Ga2SeS (P-6m2), Cl substituting for S, 1 in 8 | r2SCAN+D3(BJ) (remark: doubtful: the moment doesn't fit the electron count, so bands are partly filled on this k-mesh) | calculated widest gap near the Fermi level 0.386 eV | calculated gap between filled and empty levels 0.000 eV
Al3PAs2 (P3m1) | revPBE+D3 | calculated widest gap near the Fermi level 1.473 eV | calculated gap between filled and empty levels 1.473 eV
HfZr4O10 (I4/mmm) | mBJ | calculated widest gap near the Fermi level 4.602 eV | calculated gap between filled and empty levels 4.602 eV
GaAlO3 (Cm) | PBE | calculated widest gap near the Fermi level 3.159 eV | calculated gap between filled and empty levels 3.159 eV; vs observed: GaAlO3 (alloy, R-3c): band gap = 6.45 eV (film, XPS energy-loss onset)
CsAs4F13 (I-4), O substituting for F (site 2 of 4), 1 in 26 | PBE | calculated widest gap near the Fermi level 3.380 eV | calculated gap between filled and empty levels 1.035 eV
MgZn5O6 (R3), In substituting for Zn (site 3 of 3), 1 in 10 | PBEsol | calculated widest gap near the Fermi level 0.615 eV | calculated gap between filled and empty levels 0.000 eV
CuPt-ordered Ga2PAs | LDA | calculated widest gap near the Fermi level 0.574 eV | calculated gap between filled and empty levels 0.574 eV; vs observed: Ga2PAs (alloy, F-43m): band gap = 2.0 eV (300 K)
InGa3Al2N6 (Cm), neutral N vacancy (next to 1 Al and 3 Ga), 24-atom cell | LDA | calculated widest gap near the Fermi level 1.628 eV | calculated gap between filled and empty levels 0.000 eV
CdZnSe2 (P-4m2) | HSE06@PBE | calculated widest gap near the Fermi level 1.733 eV | calculated gap between filled and empty levels 1.733 eV; vs observed: CdZnSe2 (alloy, F-43m): band gap = 2.1 eV (experimental value quoted from Adachi's 2009 compilation)
Si2GeSn (P3m1), neutral silicon-on-tin antisite (Si_Sn), 36-atom cell | PBE0 | calculated widest gap near the Fermi level 1.283 eV | calculated gap between filled and empty levels 1.283 eV
nitratine (NaNO3) (R-3c) | LDA | calculated widest gap near the Fermi level 2.796 eV | calculated gap between filled and empty levels 2.796 eV
GeSi2 (Imm2), neutral silicon-on-germanium antisite (Si_Ge), 30-atom cell | HSE06@PBE | calculated widest gap near the Fermi level 1.202 eV | calculated gap between filled and empty levels 1.202 eV
MgZnGeO4 (Imma), copper-for-zinc substitution (Cu_Zn), 1 in 4 | PBE | calculated widest gap near the Fermi level 0.638 eV | calculated gap between filled and empty levels 0.000 eV
GaAlPAs (Pmm2), neutral arsenic self-interstitial (As_i), 32-atom cell | LDA | calculated widest gap near the Fermi level 0.491 eV | calculated gap between filled and empty levels 0.000 eV
Si5GeN8 (Pm) | HSE06@PBE | calculated widest gap near the Fermi level 5.427 eV | calculated gap between filled and empty levels 5.427 eV
Pb4SSeTe2 (R3m) | PBEsol | calculated widest gap near the Fermi level 0.309 eV | calculated gap between filled and empty levels 0.309 eV